DFT results

In the lab, Ba2In2O5 (Ima2) shows an optical gap of 2.94 eV (at an unstated temperature, by diffuse reflectance spectroscopy, on a polycrystal). We ran DFT-HSE06 on orthorhombic barium indium oxide and found that its calculated VBM–CBM gap is 2.2 eV.
We ran r2SCAN+rVV10 on CsNb3GeAs4 (P6/mmm) (no spin) and found that its E_form is -0.5 eV/atom.
When Ca2Ge3O8 (C2/m) is calculated with DFT-HSE06, the calculated smallest valence-to-conduction band separation at the same k-point is 5.41 eV, the volumetric mass density is 4.68 g/cm3 and the energy relative to competing phases is 16 meV atom⁻¹.
When RbNaLi6Si8O20 (P2/m) is calculated with r2SCAN+rVV10, the volumetric mass density is 2.53 g/cm3, the energy relative to competing phases is 29 meV atom⁻¹ and the E_coh is 5.79 eV/atom.
When Sc2Zr2Tl4C3 (P-3m1) is calculated with DFT-r2SCAN, the magnetic moment per atom is 0.0 μB per atom.
When Li2AgSb (F-43m) is calculated with r2SCAN+rVV10, the bulk elastic modulus is 53 GPa.
We ran r2SCAN+rVV10 on a (101)-oriented OsAlSb surface (Cmce) and found that its surface energy σ is 1.1 J m-2.
We ran DFT-r2SCAN on Ru16Si16H (I4/mmm) (treated as non-magnetic) and found that its volumetric mass density is 8.58 g/cm3, its E_coh is 5.95 eV/atom and its DOS(EF) is 0.126 per eV per atom.
We ran DFT-PBEsol on a (111)-oriented L12 Pt3Sn surface (Pm-3m) and found that its surface energy σ is 1.5 J m-2.
We ran revTPSS on V5B6 (I41/amd) and found that its E_form is -0.9 eV/atom.
When a (131)-oriented PrNiSn3 surface (Cmmm) is calculated with RPBE, the E_ads(H) from RPBE is -0.12 eV, the CH3 adsorption energy (RPBE) is 0.86 eV and the E_ads(H) − E_ads(CH3) (RPBE) is -0.98 eV.
When P4S3 (Pnma) is calculated with r2SCAN+rVV10, the calculated smallest valence-to-conduction band separation at the same k-point is 2.59 eV.
When TaSbO5 (C2) is calculated with DFT-HSE06, the E_form is -2.1 eV/atom.
When a (001)-oriented NaLi4Ti4Ga6 surface (P4/mmm) is calculated with r2SCAN+rVV10, the E_vac − EF is 2.6 eV.
When YMoN3 (C2/c) is calculated with DFT-HSE06, the calculated smallest valence-to-conduction band separation at the same k-point is 3.20 eV.
When Sn3O4 (Pbcn) is calculated with r2SCAN+rVV10, the bulk elastic modulus is 43 GPa.
We ran DFT-r2SCAN on Ho2AlGe2 (Immm) and found that its volumetric mass density is 8.00 g/cm3, its energy relative to competing phases is 8 meV atom⁻¹ and its DOS(EF) is 0.48 per eV per atom.
When AgHgI2 (P-1) is calculated with the study of doping limits (r2SCAN+rVV10, against HSE06's band edges), the p-type Fermi-level pinning energy above the valence-band maximum is 0.50 eV.
We ran DFT-r2SCAN on the (101) surface of W2Ge3Si (P-4m2) and found that its surface energy σ is 2.0 J m-2.
When PbCdRu2O7 (Imma) (double counting: following, kelvin: 900) is calculated with r2SCAN+DMFT at 900 K, the share of the density of states projected onto magnetic ions at the poorer gap edge in dynamical mean-field theory (0 if there is no gap or a wide band sets it) is 0.00 %.
When Y2ZnGa2O7 (Pnnm) is calculated with DFT-r2SCAN, the static relative permittivity is 13.
In the lab, WO3 (P21/c) shows an electronic permittivity of 5 (300 K). We ran DFT-r2SCAN on tungstic oxide (WO3) (Pnma) and found that its high-frequency dielectric constant ε∞ (r2SCAN) is 5.19.
When La2Nd4SiTe5 (P-3m1) is calculated with rev-vdW-DF2, the E_form is -1.4 eV/atom.
We ran DFT-r2SCAN on Rb2CaCdF6 (Pmc21) and found that its volumetric mass density is 4.19 g/cm3, its energy relative to competing phases is -1 meV atom⁻¹ and its E_coh is 4.21 eV/atom.